{"compound": "NaSbS2", "space_group": "C2/m", "system": "+1.5% biaxial strain in the (001) plane", "method": "r2SCAN", "theoretical direct band gap [eV]": 0.568, "experiment": "NaSbS2 (alloy, Fm-3m): smallest direct gap 2.0 eV (film, optical absorption)"}
{"compound": "NiCu2Sn4", "space_group": "R-3m, No. 166", "method": "MACE-MPA-0 (machine-learned potential)", "softest optical mode frequency at q = 0 (negative if unstable) [cm^-1]": 58.84}
{"compound": "Ta4Pd3Au", "space_group": "Pm", "system": "+0.5% biaxial strain in the (100) plane", "method": "r2SCAN", "volume per atom [Å^3/atom]": 16.9}
{"compound": "VFe6Ni7", "space_group": "P4/mmm, No. 123", "method": "PBEsol", "net magnetization [μ_B/atom]": 1.34}
{"compound": "HfZr2Ag", "space_group": "P4/mmm, No. 123", "system": "(110) plane strained biaxially by +2%", "method": "r2SCAN", "volume per atom [Å^3/atom]": 21.7}
{"compound": "ZrSi2 (zirconium disilicide)", "space_group": "Cmcm, No. 63", "system": "+1.5% uniaxial deformation along [100]", "method": "r2SCAN", "remark": "doubtful: the k-mesh, or the interpolation on it, may be too coarse", "near-Fermi-level density of states (DOS, window half-width ≈ 0.2 eV) [states/eV per atom]": 0.246}
{"compound": "Pt4Cu2InGa", "space_group": "I4/mmm, No. 139", "method": "PBEsol", "volume per atom [Å^3/atom]": 14.6}
{"compound": "TaPt2S2Se4", "space_group": "P3m1", "method": "rev-vdW-DF2", "heat of formation [eV per atom]": -0.55}
{"compound": "V2Pt3", "space_group": "Immm", "system": "at 6 GPa", "method": "r2SCAN", "volume per atom [Å^3/atom]": 14.0}
{"compound": "NiCN2", "space_group": "P63/mmc", "method": "r2SCAN", "remark": "not the ground state; doubtful", "mass per unit volume [g cm⁻³]": 4.442, "mean NN distance [Å]": 1.440, "lattice parameter a [Å]": 3.051, "c-axis lattice parameter [Å]": 9.157, "Ni-site bond length averaged over the 6 nearest neighbours [Å]": 2.052, "experiment": "a = 3.153, c = 9.272 Å (293 K, diffraction)"}
{"compound": "Pt7Ni", "space_group": "Fm-3m, No. 225", "system": "under uniaxial strain of -3% in the [111] direction, other dimensions fixed", "method": "PBEsol", "near-Fermi-level density of states (DOS, window half-width ≈ 0.2 eV) [states/eV per atom]": 1.587, "spin polarization near EF [%]": -24.80, "maximum site-projected spin moment [Bohr magnetons]": 0.864, "energy difference ΔE with respect to the unstrained lattice [meV per atom]": 17.91, "σ (uniaxial, tension positive) [GPa]": -14.08}
{"compound": "Co2RhAl", "space_group": "P4/mmm", "method": "HSE06", "net magnetization [μ_B/atom]": 0.99}
{"compound": "Mn2FeNi3", "space_group": "P4/mmm", "method": "mBEEF", "near-Fermi-level density of states (DOS, window half-width ≈ 0.2 eV) [states/eV per atom]": 0.581, "spin polarization near EF [%]": -30.73, "maximum site-projected spin moment [Bohr magnetons]": 3.458}
{"compound": "MgHg4Se2Te3", "space_group": "I-4m2", "method": "SevenNet-l3i5 (machine-learned potential)", "volume per atom [Å^3/atom]": 34.0}
{"compound": "TaRuCoNi", "space_group": "Pmmm", "method": "PBEsol+DMFT", "largest lasting magnetic moment of any d shell in the paramagnetic regime [Bohr magnetons]": 0.445, "largest instantaneous d-shell moment m_inst [Bohr magnetons]": 1.497, "mass enhancement m*/m": 1.585}
{"compound": "Mn2CrGeS6", "space_group": "R3, No. 146", "system": "+3% uniaxial deformation along [0001]", "method": "PBEsol+DMFT", "largest lasting magnetic moment of any d shell in the paramagnetic regime [Bohr magnetons]": 2.906, "largest instantaneous d-shell moment m_inst [Bohr magnetons]": 3.192}